crystal  symmetry  system  method  calculated band gap [eV]  expt.
Cd3PbTeSSe2  Cm, #8  -  DFT-r2SCAN  1.6  -
cubic antiperovskite Ca3GeO  -  -  MS2  0.2  Ca3GeO (Imma): optical gap = 0.8 eV (from a Tauc plot for a direct gap, at room temperature, by diffuse reflectance, on a pressed powder)
ScCdPd4  F-43m  on the lattice of ScCdNi4  mBEEF  0.0  -
Ge3Si11  R3m, #160  +2.4% uniaxial deformation along [1-100], cell otherwise fixed  optPBE-vdW  0.6  -
ScBrI2  Cm, #8  -  HSE06+D3(BJ)  3.4  -
Na3KC4N4  Pm, #6  -  evGW0@r2SCAN  10.3  -
lithium gold carbide (LiAuC2)  P-6m2, #187  -  DFT-r2SCAN  1.5  -
TiPt4Al3 intermetallic  P4/mmm, #123  in the TiRh4Al3 lattice  DFT-HSE06  0.0  -